First-principles data

Ta2NbN3 (P-62m), Bi_Nb defect, 1 in 6 | GGA-PBE (remark: doubtful: it includes the strain energy of another functional's geometry) | substitution energy 7.68 eV
Ge2InSbTe5 (P3m1), neutral Ge vacancy (site 2 of 2), 36-atom cell, from the pure elements | MACE-MPA-0 (machine-learned potential) (remark: doubtful: it includes the strain energy of another functional's geometry) | ΔEf 0.78 eV
HfN (P63/mmc), (10-10)-oriented surface, 8.2 Å film | GGA-PBE | D(E) averaged from about 0.2 eV below to about 0.2 eV above EF 0.356 states/eV per atom
GaAl4P3As2 (R3m), (11-20)-oriented surface, 5.9 Å film | PET-OMAD-S (machine-learned potential) | E_surf 0.92 J/m2
ordered Ge0.25Si0.75 (Cmcm), neutral V_Si defect (next to 1 Ge and 3 Si), 32-atom cell, Si-rich | LDA (remark: doubtful: it includes the strain energy of another functional's geometry) | ΔEf 3.29 eV
AgCuIn4 (I422), (100) surface, 10.1 Å film | GGA-PBEsol | mean distance to the closest neighbouring atom 2.717 Å | separation of the film's two opposite outermost atomic planes 8.713 Å | minimum distance between any two atoms 2.667 Å
TlW6O18 (P6mm) | GGA-PBEsol (remark: doubtful) | D(E) averaged from about 0.4 eV below to about 0.4 eV above EF 0.078 states/eV per atom
Cd2HgZn2S5 (R3m) | Stillinger-Weber (force field) | G_Hill 35.12 GPa | Hill-averaged Young's modulus 91.61 GPa | elastic constant C11 131.7 GPa | elastic constant C12 53.86 GPa | elastic constant C13 50.24 GPa | elastic constant C33 130.4 GPa
HgSO4 (Pmn21), (100) surface, 16.4 Å film | HSEsol | calculated band gap 3.10 eV [observed: bulk HgSO4 (Pmn21): band gap 4.13 eV (298 K, UV-Vis-NIR transmittance)]
Pb4Sn4S4TeSe3 (R3m) | PET-OMat-S (machine-learned potential) | G_Hill 16.62 GPa | Hill-averaged Young's modulus 42.59 GPa | elastic constant C11 64.28 GPa | elastic constant C12 20.50 GPa | elastic constant C13 23.11 GPa | elastic constant C33 37.96 GPa
ordered Ta0.5Nb0.5N (P-6m2) | PET-OMAD-S (machine-learned potential) (remark: without LO-TO splitting) | highest optical phonon frequency at Γ 598 cm⁻¹
WMo2C3 (P-6m2), (11-20)-oriented surface, 8.6 Å film | LDA | E_vac − EF 4.71 eV